Simulation summary

When tin disulfide in I4/mmm, no. 139 is calculated with r2SCAN+rVV10 (remark: without LO-TO splitting), the top zone-centre optical mode is 233 cm-1. Experimentally, SnS2 (P-3m1) has a highest zone-centre phonon of 339 cm⁻¹ (single crystal, room-temperature far-infrared reflectivity). We ran vdW-DF on AuBiF4 in I4_1/amd, no. 141 (remark: without LO-TO splitting) and found that its top zone-centre optical mode is 380 cm-1. We ran PET-MAD-S 1.6 (machine-learned potential) on ordered Ba0.5Ca0.5AuP in P-3m1, no. 164 (remark: without LO-TO splitting) and found that its top zone-centre optical mode is 201 cm-1. When Cu2IrAg in Pmmm, no. 47 is calculated with MACE-MPA-0 (machine-learned potential) (remark: without LO-TO splitting), the top zone-centre optical mode is 197 cm-1. We ran PBEsol on WSiC2 in Pmn2_1, no. 31 (remark: without LO-TO splitting) and found that its top zone-centre optical mode is 821 cm-1. When ordered In0.2Ga0.8P0.6As0.4 in I-4m2, no. 119 is calculated with HSE06 (remark: without LO-TO splitting), the top zone-centre optical mode is 372 cm-1. When rocksalt indium monotelluride (-2% uniaxial strain parallel to [111]) is calculated with r2SCAN (remark: without LO-TO splitting), the top zone-centre optical mode is 85 cm-1. When Cu2SnSiO6 in Pmm2 is calculated with HISS (remark: not the ground state; without LO-TO splitting), the top zone-centre optical mode is 1029 cm-1.